First-principles data

3C-AlN
functional: AM05
calculated smallest direct gap: 4.255 eV
observed: AlN (F-43m): smallest direct gap = 5.93 eV (film, spectroscopic ellipsometry)

wurtzite CdSe, -1.5% strain applied along the [11-20] axis
functional: DFT (PBE)
calculated smallest direct gap: 0.675 eV
observed: unstrained CdSe (α, P63mc): band gap = 1.74 eV (298 K)

Al2AsSb (space group P-4m2)
functional: r2SCAN meta-GGA
hole mass (harmonic mean over directions): 0.219 m_e
shear modulus (Hill average): 37.86 GPa
Young's modulus (Hill average): 94.99 GPa
elastic constant C11: 122.1 GPa
elastic constant C12: 24.43 GPa

intermetallic LaGdRu6Sn4 (space group P6/mmm)
functional: r2SCAN meta-GGA
calculated band gap: 0.00 eV

BSb (space group F-43m)
functional: PBE+D3
hole mass (harmonic mean over directions): 0.210 m_e

CoPdNi2Si8 (space group Cm), +1.6% biaxial strain in the (001) plane
functional: r2SCAN meta-GGA
lattice constant a: 12.98 Å
lattice constant b: 3.888 Å
lattice constant c: 6.612 Å
density: 5.139 g/cm³
mean distance to the nearest neighbour: 2.328 Å
shortest distance from Pd to its first shell of neighbours: 2.435 Å

W2C (space group Pbcn)
functional: r2SCAN+SOC
volume: 12.4 Å³/atom

Pb2SbTaO6 (space group Pmm2), at 1.5 gigapascals
functional: DFT (PBE)
volume: 16.5 Å³/atom

Pd4GeSi (space group Pmn21)
functional: SevenNet-0 (machine-learned potential)
remark: without LO-TO splitting
highest zone-center phonon frequency: 310 cm-1

intermetallic Ru3Ir (space group Pmm2)
functional: revTPSS
density of states within about 0.2 eV of the Fermi level: 0.853 states/eV per atom

intermetallic Ag2In (space group Amm2)
functional: DFT (PBE)
lattice constant a: 4.716 Å
lattice constant b: 3.207 Å
lattice constant c: 15.75 Å
density: 9.219 g/cm³
mean distance to the nearest neighbour: 2.945 Å

Co5Pd3 (space group P-6m2)
functional: MACE-MPA-0 (machine-learned potential)
elastic constant C44: 50.55 GPa
Poisson's ratio (Hill average): 0.329
longitudinal speed of sound in a polycrystal: 5.181 km/s
transverse speed of sound in a polycrystal: 2.616 km/s
elastic Debye temperature: 373.4 K

tantalum oxide (Ta2O5) (space group Pbam), +2.4% biaxial strain in (010), no Poisson relaxation
functional: DFT-LDA
energy relative to the unstrained cell: 2.522 meV/atom
mean in-plane stress, positive in tension: 1.252 GPa

α-quartz GeO2 (space group P3221)
functional: PBEsol0
calculated smallest direct gap: 5.820 eV
observed: band gap = 6.6 eV (hexagonal, quartz type)

sodium potassium fluoride (Na3K2F5) (space group R-3m)
functional: DFT (PBEsol)
remark: doubtful
hole mass (harmonic mean over directions): 2.857 m_e

platinum germanide (PtGe2) (space group Pnnm), under biaxial strain of -2% in the (001) plane
functional: PET-MAD-S 1.6 (machine-learned potential)
volume: 17.9 Å³/atom
observed: unstrained PtGe2 (Pnnm): volume = 17.39 Å³/atom (diffraction)

SbTaF8 (space group C2/m)
functional: SevenNet-l3i5 (machine-learned potential)
remark: doubtful: it includes the strain energy of another functional's geometry
formation energy: -2.71 eV/atom

barium strontium hafnium oxide (BaSrHf2O6) (space group Fm-3m)
functional: DFT-LDA
mean electron effective mass: 0.44 m_e

ZrTaWSi6 (space group P2), -0.75% uniaxial strain along [010]
functional: PET-MAD-S 1.6 (machine-learned potential)
energy relative to the unstrained cell: 0.946 meV/atom
uniaxial stress, positive in tension: -2.728 GPa

Ti2HfMoSi4 (space group Pmm2), at 4 GPa
functional: DFT (PBEsol)
calculated band gap: 0.00 eV

SbFeO3 (space group P4mm)
functional: DFT (PBEsol)
remark: not the ground state
density: 5.837 g/cm³
lattice constant a: 3.634 Å
lattice constant c: 4.861 Å
mean distance from the Fe site to its 6 nearest neighbours: 2.154 Å

scandium copper gallium oxide (ScCu2GaO4) (space group P-3m1), under biaxial strain of -1.5% in the (0001) plane
functional: MACE-MPA-0 (machine-learned potential)
lowest optical phonon at the zone centre (negative if imaginary): 48.25 cm⁻¹

CoPtGe2Si2 (space group R-3m)
functional: SevenNet-l3i5 (machine-learned potential)
formation energy: -0.34 eV/atom

tungsten molybdenum oxide (W3MoO12) (space group I4mm), under biaxial strain of +0.75% in the (100) plane
functional: PET-OMat-S (machine-learned potential)
volume: 14.5 Å³/atom

intermetallic ScMo2Cr (space group P2/m), under biaxial strain of +2% in the (100) plane
functional: DFT (PBEsol)
lattice constant a: 2.693 Å
lattice constant b: 4.394 Å
lattice constant c: 5.319 Å
density: 7.747 g/cm³
mean distance to the nearest neighbour: 2.672 Å
shortest distance from Cr to its first shell of neighbours: 2.664 Å

lithium niobium oxide (LiNbO3) (space group P21/c)
functional: r2SCAN+rVV10
calculated band gap: 3.83 eV
observed: LiNbO3 (trigonal, R3c): band gap = 4.2 eV (single crystal)

intermetallic WRe (space group Cmmm), under biaxial strain of +2% in the (100) plane
functional: DFT (PBE)
remark: doubtful: differences from other cells or methods may come from unequal k-meshes, smearings or other settings; without LO-TO splitting
highest zone-center phonon frequency: 189 cm-1

Mg3InAlO6 (space group R3m)
functional: DFT (PBEsol)
mean electron effective mass: 0.36 m_e

RuAl2 (space group Fddd), -2% uniaxial strain along [100]
functional: r2SCAN meta-GGA
remark: without LO-TO splitting
highest zone-center phonon frequency: 486 cm-1

Na2BaMgP2O8 (space group P-3), under biaxial strain of -2.25% in the (0001) plane
functional: DFT (PBE)
lowest optical phonon at the zone centre (negative if imaginary): 91.71 cm⁻¹
mean electronic relative permittivity: 2.802
long-wavelength refractive index (mean over directions): 1.674
birefringence (extraordinary less ordinary index): 0.000

CdHgSTe (space group P3m1)
functional: PET-OMat-S+D3(BJ) (machine-learned potential)
formation energy: -0.26 eV/atom

indium gallium phosphide (In3GaP4) (space group Amm2), at the lattice parameters of In3GaAs4
functional: PET-OMat-S (machine-learned potential)
shear modulus (Hill average): 30.20 GPa
Young's modulus (Hill average): 68.79 GPa
Poisson's ratio (Hill average): 0.139
longitudinal speed of sound in a polycrystal: 4.263 km/s
transverse speed of sound in a polycrystal: 2.760 km/s
elastic Debye temperature: 296.3 K